Sn2SSe (R-3m) was studied in MACE-MPA-0 (machine-learned potential), where its bulk modulus equals 51 GPa.
TaVW2 (P2/m) was studied in PBE, where its bulk modulus equals 244 GPa.
InGa4AlSb6 (P3m1) was studied in PET-MAD-S 1.6 (machine-learned potential), where its bulk modulus equals 48 GPa.
Within PET-OMat-S (machine-learned potential), NiAs-type PtBi (P63/mmc) is found to have a bulk modulus of 107 GPa.
Within MACE-MPA-0 (machine-learned potential), La2TaNbO8 (C2) is found to have a bulk modulus of 112 GPa.
SnSiO4 (F-43m) was studied in r2SCAN, where its bulk modulus equals 117 GPa.
Within MACE-MPA-0 (machine-learned potential), ZrFeH2 (Cmmm) is found to have a bulk modulus of 167 GPa.
Ti2VWSi8 (C222) was studied in PET-MAD-S 1.6 (machine-learned potential), where its bulk modulus equals 160 GPa.
AlGaN2 (P3m1) was studied in LDA, where its bulk modulus equals 207 GPa.
SnSi6C7 (R3m) was studied in PET-MAD-S 1.6 (machine-learned potential), where its bulk modulus equals 197 GPa.
Within PET-OMat-S (machine-learned potential), CuNi7C2 (P4/mmm) is found to have a bulk modulus of 200 GPa.
Within PBE+D3(BJ), HfPt3S8 (C2/m) is found to have a bulk modulus of 43 GPa.
Within r²SCAN+D3(BJ), rock-salt SnAs is found to have a bulk modulus of 79 GPa.
Ag2CuPb (Pmn21) was studied in PET-OMAD-S (machine-learned potential), where its bulk modulus equals 75 GPa.
In experiments on Ge (diamond, Fd-3m), the bulk modulus is 75 GPa (single crystal, adiabatic). Within PET-OMat-S (machine-learned potential), β-tin Ge is found to have a bulk modulus of 69 GPa.
Experiment gives CdSe (P63mc) a bulk modulus of 53 GPa. zinc-blende CdSe was studied in PBEsol, where its bulk modulus equals 52 GPa.
In experiments on ZrO2 (P21/c), the bulk modulus is 187 GPa (single crystal, average of single-crystal elastic constants from Brillouin scattering). Within PBE, monoclinic ZrO2 (P21/c) is found to have a bulk modulus of 188 GPa.
Within PET-MAD-S 1.6 (machine-learned potential), Ag3Cu3Sn2 (Pmm2) is found to have a bulk modulus of 96 GPa.
InAl2P2As (Imm2) was studied in PET-OMAD-S (machine-learned potential), where its bulk modulus equals 72 GPa.
Within PBE, MgCu2-type ZrZn2 is found to have a bulk modulus of 104 GPa.
In experiments on CsBr (Pm-3m), the bulk modulus is 15.7 GPa (B2 (CsCl-type)). CsCl-type CsBr was studied in WC, where its bulk modulus equals 17 GPa.
Within PBEsol, SnSi3 (Fmm2) is found to have a bulk modulus of 66 GPa.
Co2Ni3Si10 (Immm) was studied in PET-OMat-S (machine-learned potential), where its bulk modulus equals 148 GPa.
BaMgTi2O6 (Pmm2) was studied in MACE-MPA-0+D3(BJ) (machine-learned potential), where its bulk modulus equals 60 GPa.
Within PET-MAD-S 1.6 (machine-learned potential), SnGe3S4 (C2/m) is found to have a bulk modulus of 45 GPa.
Within PBEsol, fluorite-type AuIn2 is found to have a bulk modulus of 70 GPa.
Rb2PtH6 (Fm-3m) was studied in r2SCAN, where its bulk modulus equals 16 GPa.
Within PET-OMat-S (machine-learned potential), CeYCo4Si4 (C2/m) is found to have a bulk modulus of 139 GPa.
Al2AsSb (P-4m2) was studied in SevenNet-0+D3(BJ) (machine-learned potential), where its bulk modulus equals 62 GPa.
Within SevenNet-l3i5 (machine-learned potential), Ni2Cu2Al (I4/mmm) (remark: doubtful: it relaxed to a cell whose proportions differ from the given one's by over 8%) is found to have a bulk modulus of 153 GPa.
YScInN3 (P3m1) was studied in PBE, where its bulk modulus equals 169 GPa.
Within r²SCAN+D3(BJ), BAl3P2As2 (P3m1) is found to have a bulk modulus of 93 GPa.